DFT results

Q: What does HSEsol give for ScAlO₃ [I4/mcm]?
A: The computed band gap is 4.45 eV.

Task: estimate the r2SCAN result for a sheet of SiP (+1% biaxial strain in its plane).
Answer: computed band gap 2.01 eV

Q: What does r2SCAN give for a sheet of HfTiS2Se2?
A: The ionization potential is 5.91 eV.

Q: What does rigid-ion Morse (force field) give for Zr₃TiO₈ [C222] (biaxially strained by -0.75% in the (100) plane)?
A: The energy relative to the unstrained cell is 1.098 meV/atom and the mean in-plane stress, positive in tension is -1.737 GPa.

Task: estimate the Tersoff (force field) result for SiO₂ [Imma] ((100) biaxial strain, ε∥ = +1.6%, ε⊥ = 0).
Answer: lowest optical phonon at the zone centre (negative if imaginary) -162.1 cm⁻¹

Task: estimate the vdW-DF result for CdTaO₃ [Pm3̄m] (with the lattice vectors of HgTaO₃).
Answer: lowest optical phonon at the zone centre (negative if imaginary) 58.51 cm⁻¹

Task: estimate the r2SCAN result for InGa₅As₂N₈ [P4̄2m].
Answer: density of states within about 0.4 eV of the Fermi level 0.118 states/eV per atom

Q: What does PET-OMAD-S+D3(BJ) (machine-learned potential) give for InGa4P5 [I-4m2] (remark: without LO-TO splitting)?
A: The highest zone-center phonon frequency is 378 cm⁻¹.

Task: estimate the PBEsol result for Li₂MgPb [Fm3̄m].
Answer: volume 19.1 Å³ per atom
Experimentally, it has a volume of 19.49 Å³/atom (diffraction).

Task: estimate the PET-OMat-S (machine-learned potential) result for Fe₆CoPt [P4/mmm] (biaxially strained by +1% in the (001) plane).
Answer: volume 12.4 Å³ per atom

Q: What does MACE-MPA-0 (machine-learned potential) give for LaPdInO₄ [I4mm]?
A: The formation energy is -1.89 eV per atom.

Task: estimate the MACE-MPA-0 (machine-learned potential) result for LaOH [Fddd].
Answer: volume 17.2 Å³ per atom

Q: What does MACE-MPA-0 (machine-learned potential) give for WTeO₆ [P4mm] (remark: without LO-TO splitting)?
A: The highest zone-center phonon frequency is 879 cm⁻¹.

Task: estimate the PET-MAD-S 1.6 (machine-learned potential) result for InAlNSb [R3m].
Answer: bulk modulus 69 GPa

Q: What does LDA give for Ba₂TiNbO₆ [P4/mmm] (uniaxial [100] strain of +2%) (remark: doubtful: it includes the strain energy of another functional's geometry)?
A: The energy relative to the unstrained cell is 13.05 meV/atom.

Q: What does r2SCAN give for Mn₂PdZn [P4/mmm]?
A: The net magnetic moment is 0.00 μB per atom.